| Crystal | Space group | System | Method | Remark | Result | observed |
|---|---|---|---|---|---|---|
| β-WB | Cmcm | uniaxially strained by -1.2% along [010] | r²SCAN | - | volume 10.3 Å³ per atom | unstrained WB (I41/amd): volume = 10.27 Å³/atom (diffraction) |
| Ba3Pt3AlZn2In3 | Cm | - | optB88-vdW | doubtful: it includes the strain energy of another functional's geometry | formation energy -0.61 eV per atom | - |